Calculated properties

ilmenite CdTiO₃ by vdW-DF-cx -> volume per atom 11.8 Å^3/atom [expt.: volume 11.85 Å³/atom (diffraction)]
MgHfF₆ in #148 by r2SCAN -> magnetic moment per atom 0.00 μ_B/atom
LaPtGaSi₂ in #107 by r2SCAN -> volumetric mass density 8.03 g/cc, energy of cohesion 5.24 eV per atom, electronic DOS g(E_F) 0.333 per eV per atom
NaMoO₃ in #148 by r2SCAN -> volume per atom 12.6 Å^3/atom
U₃P₂Te₂ in #199 by PBE -> volume per atom 24.0 Å^3/atom
Li₂Cd₂Se₃ in #115, ISPIN = 1 by r2SCAN -> volume per atom 24.2 Å^3/atom
RuAsTe in #14 by HSE06 -> calculated min. direct gap 1.14 eV
GdPd2Ga3 in P6/mmm by r2SCAN -> magnetic moment per atom 0.00 μ_B/atom
NaAgLuF₅ in #20 by r2SCAN -> volume per atom 14.1 Å^3/atom
Mo₂CH in #164 by r2SCAN -> shear elastic modulus 111 GPa, tensile modulus 292 GPa
CrVO₄ in #109, gap: HSE06, wavelength: 589, thickness: 500 by r²SCAN+U with independent particles and HSE06's gap, where absorption reaches 1 per μm (remark: by direct transitions alone, 0.43 eV above the indirect gap) -> E(α = 1 μm⁻¹) 1.78 eV
B₉P₁₁ in #6 by r²SCAN+rVV10 -> calculated E_g 0.42 eV
LaNiO2(OH) in Pmc21 by r²SCAN+U -> volumetric mass density 6.35 g/cc, decomposition energy ΔE_d (compound minus competing phases) 118 meV per atom
vacancy-ordered double perovskite Cs₂TeBr₆ by PBE -> E_form -1.11 eV per atom
CsInBiSb in #12 by r²SCAN+rVV10 -> magnetic moment per atom 0.00 μ_B/atom
ordered CsBa₀.₅Sr₀.₅Bi in #129 by r²SCAN+rVV10 -> volume per atom 51.3 Å^3/atom
NiMn(SeO₃)₂ in #14 by r²SCAN+U -> magnetic moment per atom 0.00 μ_B/atom
KNa₂In₂Bi₃ in #63 by r²SCAN+rVV10 -> magnetic moment per atom 0.00 μ_B/atom
TiMnRh4Al2 in P4/mmm by r²SCAN+rVV10 -> E_form -0.99 eV per atom
Na₂CrSe₂ in #71 by r²SCAN+rVV10 -> volume per atom 22.6 Å^3/atom
ordered RbMg₀.₅Zn₀.₅F₃ in #123 by the RPA on the volume (on PBEsol's orbitals) -> volume in the random-phase approximation 13.67 Å^3/atom
In₂TiBr₆ in #225 by r²SCAN+rVV10 -> magnetic moment per atom 0.00 μ_B/atom
PdBrCl in #156 by HSE06 -> calculated E_g 2.22 eV
cubic CsSnBr3 in Pm-3m by HSE06 -> calculated min. direct gap 0.68 eV
NaMnF₄ in #15, double counting: following, kelvin: 600 by PBEsol+DMFT at 600 K -> share of the density of states projected onto magnetic ions at the poorer gap edge in dynamical mean-field theory (0 if there is no gap or a wide band sets it) 78 %
CsSbSe2 in C2/c by r²SCAN+rVV10 -> volumetric mass density 4.32 g/cc, decomposition energy ΔE_d (compound minus competing phases) 36 meV per atom, energy of cohesion 3.06 eV per atom [expt.: CsSbSe2 (P21/c): density 4.92 g/cm³ (direct density measurement)]
K₂BC₃N₃ in #189 by r2SCAN -> volumetric mass density 1.72 g/cc, decomposition energy ΔE_d (compound minus competing phases) 371 meV per atom, energy of cohesion 5.28 eV per atom [expt.: K2BC3N3 (orthorhombic): density 1.749 g/cm³ (150 K, calculated from X-ray cell)]
LiFeMo3Cl12 in P312 by r²SCAN+U+rVV10 -> largest atomic magnetic moment 3.59 μB, saturation magnetization 0.03 T, energy advantage of parallel spin alignment over the best alternative arrangement -76 meV per magnetic atom
RbTaCl₆ in #225 by r²SCAN+rVV10 -> volume per atom 43.7 Å^3/atom
Cu2ZnSiSe4 in Pmn21 by HSE06 -> calculated min. direct gap 1.73 eV [expt.: smallest direct gap 2.35 eV (wurtz-stannite, 300 K)]
MnGeTe2 in Pmn21 by r²SCAN+rVV10 -> largest atomic magnetic moment 4.15 μB, saturation magnetization 0.00 T, energy advantage of parallel spin alignment over the best alternative arrangement -396 meV per magnetic atom
Na₃Co₅O₈ in #166 by r²SCAN+U -> largest atomic magnetic moment 2.59 μB, saturation magnetization 0.00 T, energy advantage of parallel spin alignment over the best alternative arrangement -88 meV per magnetic atom